Computed values

With r2SCAN+D3(BJ), we obtain for monoclinic SrN3Br (No. 11) a static k value of 8.3.
Measurements on BeO (P63mc) find a static permittivity of 6.6 (at 10 GHz). Calculations on BeO (P42/mnm) with DFT (LDA) yield a static k value of 6.7.
With DFT-r2SCAN, we obtain for BaMg2As2O8 (R-3) (at 6 GPa) a static k value of 8.1.
Calculations on rhombohedral scandium indium yttrium nitride (Sc4In2YN7) (No. 160) with DFT-PBEsol yield a static k value of 48.7.
With DFT-r2SCAN, we obtain for YSeF (P4/nmm) a static k value of 16.7.
With DFT-r2SCAN, we obtain for wolframite InTaO4 (No. 13) (-0.5% uniaxial strain parallel to [010]) a static k value of 17.0.
Calculations on orthorhombic ordered Ca2Si0.5Ge0.5O4 (No. 22) with DFT-PBEsol yield a static k value of 9.4.
When unstrained SiO2 (amorphous, fused quartz) is measured, the static permittivity is 3.9 (at 1 MHz). Calculations on monoclinic SiO2 (No. 5) (uniaxial strain ∥ [100]: +1.5%, transverse dimensions constant) with DFT-r2SCAN yield a static k value of 3.3.
With DFT-r2SCAN, we obtain for Cd2Mg2S3Se (Pmm2) (at 2 GPa) a static k value of 7.4.
With DFT-PBEsol, we obtain for monoclinic Ba2SrPbTe3S (No. 6) a static k value of 16.8.
Calculations on tetragonal sodium mercury selenide (Na2HgSe2) (No. 139) (+1.6% equibiaxial strain in (001)) with DFT-r2SCAN yield a static k value of 7.4.
With DFT-PBEsol, we obtain for InGa2P2As (Cm) (remark: doubtful) a static k value of 14.4.
With DFT-PBEsol, we obtain for orthorhombic calcium cadmium zinc sulfide (CaCdZn2S4) (No. 38) (-0.75% uniaxial strain parallel to [100]) a static k value of 9.0.
Calculations on monoclinic barium molybdenum oxide (Ba3MoO6) (No. 12) (-1% equibiaxial strain in (010)) with r2SCAN+D3(BJ) yield a static k value of 42.0.
With DFT-r2SCAN, we obtain for orthorhombic Mg2GaPN4 (No. 31) (+0.8% equibiaxial strain in (001)) a static k value of 8.9.
Calculations on InAl4As4Sb (I-4m2) (on the lattice of GaAl4As4Sb) with DFT-r2SCAN yield a static k value of 11.0.
With DFT-r2SCAN, we obtain for monoclinic ordered CaAl0.5Ga1.5Te4 (No. 6) (remark: doubtful) a static k value of 14.7.
When MgNb2O6 (Pbcn) is measured, the static permittivity is 21 (ceramic, 298 K). Calculations on monoclinic magnesium niobium oxide (MgNb2O6) (No. 14) with DFT-r2SCAN yield a static k value of 21.9.
Calculations on orthorhombic ordered BaMgSe0.5S1.5 (No. 25) (-1% uniaxial strain parallel to [001]) with DFT-r2SCAN yield a static k value of 13.2.
Calculations on Ti2N2O (Cmc21) with DFT-PBEsol yield a static k value of 11.7.
Experimentally, MgO (Fm-3m) has a static permittivity of 9.65 (298 K, dielectric measurement). With DFT-r2SCAN, we obtain for rhombohedral magnesium oxide (MgO) (No. 160) a static k value of 5.6.
Experimentally, unstrained Sr2AlNbO6 (Fm-3m) has a static permittivity of 31 (ceramic, microwave frequency). Calculations on cubic strontium aluminum niobium oxide (Sr2AlNbO6) (No. 225) (-1% equibiaxial strain in (110)) with DFT-PBEsol yield a static k value of 26.5.
Calculations on tetragonal cesium indium telluride (CsInTe2) (No. 119) with DFT-PBEsol (remark: doubtful) yield a static k value of 11.7.
With DFT-r2SCAN, we obtain for monoclinic strontium zinc fluoride (SrZn2F6) (No. 12) a static k value of 7.5.
Calculations on rhombohedral scandium zinc tin oxide (Sc2ZnSnO6) (No. 146) (+2% uniaxial strain parallel to [0001]) with DFT-PBEsol yield a static k value of 18.9.
Calculations on delafossite CuGaO2 (R-3m) (at 10 GPa) with r2SCAN+D3(BJ)-ATM yield a static k value of 9.5.
Experiment gives unstrained BN (F-43m) a static permittivity of 7.1 (300 K, infrared reflectivity). Calculations on cubic BN (No. 216) (uniaxial strain ∥ [001]: +2%, transverse dimensions constant) with DFT-PBEsol yield a static k value of 7.0.
Calculations on monoclinic lanthanum yttrium thallium sulfide (LaYTl2S4) (No. 10) (+0.8% equibiaxial strain in (001)) with DFT-r2SCAN yield a static k value of 25.1.
Calculations on monoclinic potassium gallium selenide (KGaSe2) (No. 15) (+2.4% biaxial strain parallel to (001), zero out-of-plane strain) with DFT-PBEsol yield a static k value of 9.1.
With DFT-PBEsol, we obtain for monoclinic yttrium scandium oxide (YSc3O8) (No. 8) a static k value of 13.3.
Calculations on Y2LuAlS6 (R3) with DFT-r2SCAN yield a static k value of 16.2.
Calculations on tetragonal Rb2Ca2SbBi (No. 99) (+3% uniaxial strain parallel to [100]) with r2SCAN+D4 yield a static k value of 11.3.